Pt₂Te in P6₃/mmc by r2SCAN => magnetization M 0.00 μ_B/atom
Ca₃AlAs₃ in Pnma by diffusion Monte Carlo on cohesion (with LDA's fixed nodes) => DMC cohesive energy 3.70 eV atom⁻¹
MnCo₅Ga₂ in P4/mmm, transition: Curie by r2SCAN linear response => mean-field Curie temperature from linear-response theory 1507 K, paramagnetic Curie temperature θp from linear-response theory 1367 K, magnon band width W_mag (linear-response method) 926 meV, spin-wave stiffness D from linear response 648 meV Å²
TaNbTc2 in Fm-3m, (311) surface by r2SCAN => specific surface energy 3.42 J/m^2
V(BF4)2 in C2/m by r2SCAN+U+rVV10 => crystallographic density Dx 2.96 g/cc, ΔE vs. competing phases 37 meV/atom
Ba₄Ge₃O₁₀ in Cmce by r2SCANh => magnetization M 0.00 μ_B/atom
ZnMn3O7 in R-3 by r2SCAN => compression modulus 118 GPa
BaAs2 in Pc by r2SCAN+rVV10 => crystallographic density Dx 5.40 g/cc, ΔE vs. competing phases -3 meV/atom, cohesion energy 3.77 eV atom⁻¹
ZrFe₃Ge₂ (101̄4) in P6₃/mmc by r2SCAN => E_vac − EF 4.33 eV
CsNaB₁₀O₁₄(OH)₄ in Pc by r2SCAN => heat of formation -2.33 eV atom⁻¹
DyFe₂Al₁₀ in Cmcm by r2SCAN => atomic volume 15.3 Å³ per atom
YZnPO in R-3m by a photovoltaic cell's simulation (drift-diffusion, with HSE06's gap and AMSET on r2SCAN's bands) => PCE under solar illumination 7 %, solar cell fill factor in sunlight 70 %, Isc per watt of incident sunlight 89 mA/W, open-circuit voltage under solar illumination 1.13 V
ZnBe₃O₄ in I4̄2m by HSE06 => theoretical bandgap energy 6.37 eV
V4O9 in Pnma by r2SCAN+U => compression modulus 117 GPa
Bi12TiO20 in I23, (110) surface by r2SCAN => specific surface energy 0.54 J/m^2
Na2HfSi2O7 in P-1 by r2SCAN => magnetization M 0.00 μ_B/atom
Sr₄Zn₃Ga in Pmm2 by r2SCAN => volume increase of the H-filled structure relative to the unfilled host 0.3 %, mean hydrogen binding energy at interstitial sites 0.60 eV, incorporated H content x (atoms/f.u.) 2, energy above competing phases after full H insertion 83 meV/atom, average volume change per H atom added 0.43 Å3
copper ditelluride (CuTe₂) in C2/m by r2SCAN+rVV10 => compression modulus 52 GPa
LiBeAsO4 in R3 by r2SCAN => compression modulus 100 GPa
La2InGe2 in P4/mbm, (310) surface by r2SCAN => E_vac − EF 3.26 eV
MgMo2O4 in Fd-3m by r2SCAN+U => highest magnetic moment on any atom 1.75 Bohr magnetons, magnetization 0.00 T, lowest energy among non-FM spin configurations, referenced to FM -217 meV per magnetic atom
K4ZnAs2 in R-3m by r2SCAN+rVV10 => atomic volume 35.6 Å³ per atom [experimental value: volume = 36.67 Å³/atom (293 K, diffraction)]
Ba₅Hg in C2/m by r2SCAN (remark: the magnetic order is undecided) => magnetization M 0.18 μ_B/atom
magnesium nitride (Mg₃N₂) in Pn3̄m by r2SCAN => compression modulus 113 GPa
Li₄Sr₃Si₂N₆ in C2/m by r2SCAN => compression modulus 99 GPa
MgHgO₂ in R3̄m by r2SCAN => relative total energy ΔE of the chalcopyrite structure 151 meV/atom
Ta₂NbC₂ in C2/c by PBEsol+DMFT at 600 K with a fixed double counting, paramagnetic => DMFT gap in the paramagnetic phase 0.0 eV, DMFT mass enhancement 1/Z 1.03, Sommerfeld coefficient γ per formula unit from DMFT 4.1 mJ/(mol K²), DMFT instantaneous local magnetic moment 1.681 Bohr magnetons, long-time local moment from DMFT 0.06 Bohr magnetons
Ca₂LaTaO₆ in P2₁ by r2SCAN => modulus of elasticity in shear 66 GPa, modulus of elasticity 171 GPa
Ta₂Cr₂C₃ in C2/m by r2SCAN => heat of formation -0.40 eV atom⁻¹
Fe₅Ge₂ (112̄6) in R3̄m by r2SCAN+rVV10 => specific surface energy 1.99 J/m^2
BaPt₂As₂ in P1̄, ISPIN = 1 by r2SCAN => crystallographic density Dx 10.33 g/cc, cohesion energy 4.69 eV atom⁻¹, N(EF) 0.435 per eV per atom
Na₆MgCl₈ in Fm3̄m by HSE06 => theoretical bandgap energy 6.66 eV